Computed values

orthorhombic Ti<sub>2</sub>LaKO<sub>6</sub> (space group Pmm2, #25) / PBEsol (remark: doubtful) / reciprocal of the direction-averaged inverse hole effective mass: 1.185 m_e
Ruddlesden-Popper TiSr<sub>2</sub>O<sub>4</sub> (space group I4/mmm, #139) / GLLB-SC / reciprocal of the direction-averaged inverse hole effective mass: 1.778 m_e
LaYNb2O8 (space group C2), +2.25% shear strain between [100] and [010] / PBEsol / reciprocal of the direction-averaged inverse hole effective mass: 1.808 m_e / E(ε) − E(0): 1.096 meV atom⁻¹ / shear stress: 1.211 GPa
CuInSe2 (space group P63/mmc) / r²SCAN+D4 / reciprocal of the direction-averaged inverse hole effective mass: 0.657 m_e / polycrystalline shear modulus in the Voigt-Reuss-Hill approximation: 9.29 GPa / aggregate Young's modulus Y (VRH): 26.42 GPa / C<sub>11</sub>: 66.82 GPa / C<sub>12</sub>: 32.23 GPa; vs measured: CuInSe2 (I-42d): shear modulus = 21.81 GPa (polycrystal, 295 K, from pulse-echo speeds of sound), Young's modulus = 58.94 GPa (polycrystal, 295 K, from pulse-echo speeds of sound); CuInSe2 (chalcopyrite, I-42d): hole mass = 0.73 m_e
NbSe2Br2 (space group C2/m), +3.6% biaxial strain in the (001) plane, other dimensions held / LDA (remark: doubtful) / reciprocal of the direction-averaged inverse hole effective mass: 1.507 m_e
tetragonal TaAlBa<sub>2</sub>O<sub>6</sub> (space group P4/mmm, #123) / r2SCAN (remark: doubtful) / reciprocal of the direction-averaged inverse hole effective mass: 1.529 m_e
LaScBr4Cl2 (space group Pm), -0.75% uniaxial strain along [001] / r2SCAN (remark: doubtful: the cell may not be fully relaxed) / reciprocal of the direction-averaged inverse hole effective mass: 2.224 m_e / E(ε) − E(0): 0.714 meV atom⁻¹ / axial stress under uniaxial loading (tensile positive): -0.101 GPa
α-WO<sub>3</sub> (space group P4/nmm, #129) / PBEsol (remark: doubtful) / reciprocal of the direction-averaged inverse hole effective mass: 1.633 m_e
rhombohedral MnMg<sub>4</sub>O<sub>5</sub> (space group R-3m, #166) / MS2 (remark: doubtful) / reciprocal of the direction-averaged inverse hole effective mass: 4.375 m_e
Y2InN3 (space group Immm) / PBE (remark: doubtful) / reciprocal of the direction-averaged inverse hole effective mass: 0.635 m_e
K4AlTaCl12 (space group R-3m), +2.4% biaxial strain in the (10-10) plane, other dimensions held / PBEsol / reciprocal of the direction-averaged inverse hole effective mass: 2.172 m_e / E(ε) − E(0): -0.048 meV atom⁻¹ / avg. in-plane stress (+ = tension): 0.454 GPa
orthorhombic NaOH (space group Pbcm, #57), -0.75% (010) biaxial strain / LDA (remark: doubtful: it relaxed to a cell whose proportions differ from the given one's by over 8%) / reciprocal of the direction-averaged inverse hole effective mass: 1.331 m_e / avg. in-plane stress (+ = tension): -0.714 GPa
W3S5Se, sheet, +0.75% uniaxial strain along a shortest lattice vector / PBE (remark: doubtful) / reciprocal of the direction-averaged inverse hole effective mass: 2.368 m_e
triclinic ZnMg<sub>3</sub>Ge<sub>2</sub>Si<sub>2</sub>N<sub>8</sub> (space group P1, #1) / PBE / reciprocal of the direction-averaged inverse hole effective mass: 1.579 m_e
double perovskite YNaCs<sub>2</sub>Cl<sub>6</sub>, pressure: 0.5 GPa / LDA (remark: doubtful) / reciprocal of the direction-averaged inverse hole effective mass: 1.466 m_e
orthorhombic Ga<sub>2</sub>InP<sub>2</sub>As (space group Imm2, #44) / revPBE / reciprocal of the direction-averaged inverse hole effective mass: 0.090 m_e
Na5InSe2S2 (space group P21) / PBEsol / reciprocal of the direction-averaged inverse hole effective mass: 0.553 m_e
orthorhombic NbPb<sub>2</sub>AlO<sub>6</sub> (space group Pmm2, #25) / PBEsol / reciprocal of the direction-averaged inverse hole effective mass: 0.459 m_e
orthorhombic TiHfO<sub>4</sub> (space group Pnc2, #30), -2.4% (001) biaxial strain / PBE (remark: doubtful) / reciprocal of the direction-averaged inverse hole effective mass: 1.355 m_e
rhombohedral SrPbF<sub>4</sub> (space group R-3m, #166) / PW91 / reciprocal of the direction-averaged inverse hole effective mass: 5.132 m_e
monoclinic B<sub>2</sub>NP (space group C2/m, #12) / PBE+D3(BJ) / reciprocal of the direction-averaged inverse hole effective mass: 0.504 m_e / polycrystalline shear modulus in the Voigt-Reuss-Hill approximation: 63.91 GPa / aggregate Young's modulus Y (VRH): 156.8 GPa / Poisson's ratio (Hill): 0.227
tetragonal ZrHfPb<sub>2</sub>O<sub>6</sub> (space group P4/mmm, #123) / PBEsol (remark: doubtful) / reciprocal of the direction-averaged inverse hole effective mass: 1.619 m_e
orthorhombic InLiSeTe (space group I2<sub>1</sub>2<sub>1</sub>2<sub>1</sub>, #24), +0.75% (001) biaxial strain / PBE / reciprocal of the direction-averaged inverse hole effective mass: 0.398 m_e / E(ε) − E(0): 0.285 meV atom⁻¹ / avg. in-plane stress (+ = tension): 0.223 GPa
monoclinic Zr<sub>2</sub>HfO<sub>6</sub> (space group C2, #5), under uniaxial strain of +1.2% in the [100] direction / r²SCAN+rVV10 (remark: doubtful) / reciprocal of the direction-averaged inverse hole effective mass: 2.175 m_e